First-principles data

Co2 Pd1 Y3 (P4/mmm, tetragonal) was studied in PBEsol+SOC, where its net magnetic moment μ equals 0.18 μB per atom.
In experiments on unstrained Sn (I41/amd), the volume is 27.05 Å³/atom (diffraction). Within r2SCAN, β-Sn (I41/amd) (-1.2% uniaxial strain along [100]) is found to have a V/N of 27.5 Å^3/atom.
Within HSE06, Pd1 Pt1 Ta2 (Cmmm, orthorhombic) (under biaxial strain of +1.5% in the (001) plane, other dimensions fixed) is found to have a computed energy gap of 0.00 eV.
Within r2SCAN, N1 O1 V1 (I41md, tetragonal) is found to have a V/N of 10.8 Å^3/atom.
Br1 Fr2 I3 Tl2 (Pm, monoclinic) (under uniaxial strain of -1% in the [001] direction) was studied in r2SCAN, where its V/N equals 50.2 Å^3/atom.
Within r2SCAN, Hf4 Mo1 (I4/m, tetragonal) is found to have a compression modulus of 113 GPa.
O9 Sr3 Ti2 Zr1 (P-3m1, trigonal) ((0001) biaxial strain, ε = -1.2%) was studied in G0W0+BSE, where its Eb^exc of the direct-exciton ground state equals 0.545 eV, its lowest bright exciton energy equals 3.993 eV and its 589 nm refractive index with excitonic contributions included equals 2.225.
Ag1 Al1 Cu1 (P-6m2, hexagonal) was studied in HSE06, where its enthalpy of formation equals -0.07 eV atom⁻¹.
Al2 In3 Sb1 Te6 (C2/m, monoclinic) was studied in PBEsol, where its V/N equals 28.5 Å^3/atom.
In the lab, Rh (Fm-3m) shows a volume of 13.75 Å³/atom (diffraction). rhodium (P63/mmc, hexagonal) was studied in LDA, where its V/N equals 13.3 Å^3/atom.
Within vdW-DF3-opt2, Cd2 Cs1 Na1 Sb2 (P-3m1, trigonal) is found to have a density of states N(E) averaged over approximately EF ± 0.2 eV of 0.068 states/eV per atom.
Ti4WRu3 (P4/mmm) was studied in r²SCAN+rVV10, where its density of states N(E) averaged over approximately EF ± 0.2 eV equals 0.490 states/eV per atom.
Within r2SCAN, Co1 Ga1 S1 (Pmn21, orthorhombic) is found to have an enthalpy of formation of -0.32 eV atom⁻¹.
Ag4 Cs3 K1 O4 (P1, triclinic) was studied in r2SCAN (remark: without LO-TO splitting), where its highest-frequency Γ mode without LO–TO splitting equals 516 cm-1.
Cd1 Se4 Te1 Zn4 (R3m, rhombohedral) ((11-20) biaxial strain, ε = +1.6%) was studied in SevenNet-l3i5 (machine-learned potential), where its V/N equals 26.3 Å^3/atom.
Ga2 Ir1 Lu1 Ru1 (I-4m2, tetragonal) was studied in PBEsol, where its compression modulus equals 145 GPa.
Within PBEsol, Ag1 Cl5 Li4 (R3m, rhombohedral) (remark: without LO-TO splitting) is found to have a highest-frequency Γ mode without LO–TO splitting of 418 cm-1.
Within HLE16, Cd4 Ge1 O8 Si1 (F-43m, cubic) is found to have a ⟨ε∞⟩ of 3.600, a long-wavelength index of refraction (isotropic average) of 1.897 and an optical anisotropy Δn (ne − no) of 0.000.
ZnInPS (R3m) was studied in PBEsol, where its electron effective mass m* equals 0.11 m_0.
Within r²SCAN+D3(BJ), Al2SiGeP2 (Cm) is found to have a frequency of the highest optical mode at Γ in the computed cell of 453.0 cm-1.
Within r2SCAN, Ba2 H1 N2 (C2/c, monoclinic) ((001) biaxial strain, ε = -2%) is found to have a cell parameter a of 13.89 Å, a unit cell dimension b of 4.165 Å, a c lattice constant of 7.194 Å, a mass density of 4.979 g/cm³, an average nearest-neighbor distance of 2.102 Å and a shortest N nearest-neighbour distance of 1.278 Å.
Hg2Zn3S4Se (R3m) was studied in PET-OMat-S (machine-learned potential) (remark: without LO-TO splitting), where its highest-frequency Γ mode without LO–TO splitting equals 313 cm-1.
Within PBEsol, CsRb3Co2O4 (Amm2) is found to have a minimum optical phonon frequency ω_min at the Γ point (imaginary modes negative) of -65.43 cm-1.
Within PBEsol+SOC, Au1 In2 (Fm-3m, cubic) (under uniaxial strain of -0.75% in the [110] direction) is found to have a density of states N(E) averaged over approximately EF ± 0.2 eV of 0.351 states/eV per atom and an average band velocity magnitude at EF of 11.05 10⁵ m/s.